Computed values

When SiS2 (space group I-42d) is calculated with DFT-r2SCAN, the volume is 45 A^3/atom. Experiment gives SiS2 (Ibam) a volume of 24.96 Å³/atom (diffraction).